- TaWSe4, 2D sheet: PBE lattice constant a 3.405 Å, lattice constant b 5.903 Å, mean distance to the nearest neighbour 2.568 Å, height between the outermost atoms 3.393 Å
- Ge2ZrTiO6 (P4mm): LDA density 5.066 g/cm³, mean distance to the nearest neighbour 1.968 Å, lattice constant a 3.826 Å, lattice constant c 8.518 Å, mean distance from the Ge site to its 4 nearest neighbours 2.222 Å
- Si5Ge3 (P-43m), at 1 GPa: Tersoff (force field) (remark: without LO-TO splitting) highest zone-center phonon 505 cm⁻¹
- GaS (gallium(II) sulfide) (P63mc): HSE06@PBE calculated band gap 2.22 eV; vs experiment: GaS (β): band gap 2.5 eV (indirect)
- Pb2SnTiO6 (R3m): SevenNet-l3i5 (machine-learned potential) lowest optical phonon at the zone centre (negative if imaginary) -73.46 cm⁻¹
- CGe2Si7 (R3m): PET-OMat-S (machine-learned potential) elastic constant C44 52.86 GPa
- FePt2Ni (P4/mmm), at 1.5 GPa: PBEsol density of states within about 0.2 eV of the Fermi level 0.829 states/eV per atom, mean Fermi velocity 3.454 10⁵ m/s, spin polarisation near the Fermi level -53.92 %, largest spin moment on one atom 3.200 μB
- Li2InAlS4 (I-4): PBE0@PBE calculated smallest direct gap 4.732 eV
- Mg4GeHfO8 (P3m1): MACE-MPA-0 (machine-learned potential) elastic constant C44 22.47 GPa, Poisson's ratio (Hill average) 0.349, longitudinal speed of sound in a polycrystal 5.521 km/s, transverse speed of sound in a polycrystal 2.661 km/s, elastic Debye temperature 389.6 K
- half-Heusler MnPdSb (F-43m), no spin: PBE volume 18.5 Å³ per atom; vs experiment: MnPdSb (F-43m): volume 20.16 Å³/atom (diffraction)
- PtRu3Ge2Si2 (Amm2): MACE-MPA-0 (machine-learned potential) shear modulus (Hill average) 69.73 GPa, Young's modulus (Hill average) 184.0 GPa, Poisson's ratio (Hill average) 0.320, longitudinal speed of sound in a polycrystal 5.079 km/s, transverse speed of sound in a polycrystal 2.616 km/s, elastic Debye temperature 359.7 K
- MgIn2GeO6 (P-6m2): LDA volume 11.5 Å³ per atom
- Sr2HfRuO6 (P4/mmm), -2.4% biaxial strain in the (100) plane: PBE volume 12.9 Å³ per atom
- PtSeTe (P3m1): rVV10 density of states at the Fermi level 0.371 states/eV per atom
- CdCu3O4 (Pm), at 10 GPa: PBEsol lattice constant a 5.070 Å, lattice constant b 3.325 Å, lattice constant c 5.280 Å, density 6.942 g/cm³, mean distance to the nearest neighbour 1.903 Å, shortest distance from O to its first shell of neighbours 1.831 Å
- InAlPAs (P3m1), -0.8% biaxial strain in the (0001) plane: revPBE+D3(BJ) (remark: without LO-TO splitting) highest zone-center phonon 408 cm⁻¹
- cubic Ba2BiTaO6, +1% uniaxial strain along [111]: PBEsol electron effective mass 0.67 electron masses
- Ge2SiC (P3m1), at 1 GPa: GFN1-xTB (tight binding) density of states within about 0.2 eV of the Fermi level 0.451 states/eV per atom, mean Fermi velocity 5.281 10⁵ m/s
- SnSi5Ge6 (P3m1): PET-OMat-S (machine-learned potential) bulk modulus 65 GPa
- Mo2Rh2Cu (I4mm): SevenNet-0 (machine-learned potential) (remark: without LO-TO splitting) highest zone-center phonon 236 cm⁻¹
- CdZnSeTe (Pmm2): GW (G0W0@PBE) calculated band gap 1.44 eV
- ZrAgTeSe (R3m), at 2 GPa: PBEsol change in volume -2.558 %
- perovskite barium stannate, -1.5% uniaxial strain along [001], other dimensions held: PBE energy relative to the unstrained cell 2.863 meV/atom, uniaxial stress, positive in tension -4.067 GPa
- NiSe (Fm-3m), +0.5% biaxial strain in the (001) plane: PBE volume 15.8 Å³ per atom; vs experiment: unstrained NiSe (P63/mmc): volume 15.51 Å³/atom (diffraction)
- IrNi3Si8 (R-3m): r²SCAN density of states within about 0.4 eV of the Fermi level 0.224 states/eV per atom
- AgGaBr4, 2D sheet: PBE lattice constant a 3.878 Å, lattice constant b 7.084 Å, mean distance to the nearest neighbour 2.614 Å, height between the outermost atoms 3.029 Å
- ScPb2TaO6 (Amm2): PBEsol longest distance from Ta to its first shell of neighbours 1.959 Å
- LiCuFeO2 (Pnma): PBE+U formation energy -1.43 eV per atom
- VW2MoSi8 (P2/m), +2% biaxial strain in the (010) plane: r²SCAN longest distance from V to its first shell of neighbours 2.640 Å, strain normal to the (010) plane -0.605 %
- Sc2Te3 (scandium(III) telluride), 2D sheet, +2% uniaxial strain along a shortest lattice vector: PBEsol electron affinity 4.82 eV
- BaSrZr2O6 (I-42m): rigid-ion Morse (force field) lowest optical phonon at the zone centre (negative if imaginary) 27.77 cm⁻¹
- PdCoPt3Ni3 (P-4m2): SevenNet-l3i5 (machine-learned potential) volume 13.2 Å³ per atom